Calculated properties

## CdBeSeTe (P3m1)
DFT-LDA results
computed band gap: 1.01 eV

## Se (Pbam)
PBEsol+D3 results
computed band gap: 0.00 eV
measured: Se (grey selenium): band gap = 1.8 eV (300 K)

## rock-salt TiN (Fm-3m), (110) surface, 9.0 Å film
PW91 results
computed band gap: 0.00 eV
measured: bulk TiN (rock-salt (B1), Fm-3m): band gap = 0 eV (a metal, no gap)

## N-phase sodium niobate(11-20) surface, 8.2 Å thick film
PBE0@PBE results
computed band gap: 5.49 eV
measured: bulk NaNbO3 (Pbcm): band gap = 3.48 eV

## rhombohedral WSSe (R3m, No. 160)
PBE0@PBE results
computed band gap: 1.89 eV
measured: WSSe (R3m): optical gap = 1.84 eV (film, 1 layer, photoluminescence band centre)

## tetragonal ordered Cs0.5K0.5F (P4/mmm, No. 123)
PBE+D3 results
computed band gap: 5.01 eV

## cubic ordered Al0.25In0.75Sb (P-43m, No. 215)
revTPSS results
computed band gap: 0.63 eV

## orthorhombic Si5GeC2Sn2 (Imm2, No. 44)
DFT (PBE) results
computed band gap: 0.00 eV

## alpha-germanium telluride(11-20) surface, 10.4 Å thick film
optB88-vdW results
computed band gap: 0.58 eV
measured: bulk GeTe (R3m): optical gap = 0.8 eV (crystalline, approximate absorption edge, probably Burstein-shifted above the true gap)

## orthorhombic CoPtSi2(100) surface (Pmn2_1, No. 31), 6.8 Å thick film
PW91 results
computed band gap: 0.00 eV

## Co, (0001) film, about 14 Å thick, with Rh for the outermost Co
DFT (PBE) results
computed band gap: 0.00 eV

## quartz-type gallium phosphate
DFT-LDA results
computed band gap: 4.51 eV
measured: band gap = 7.1 eV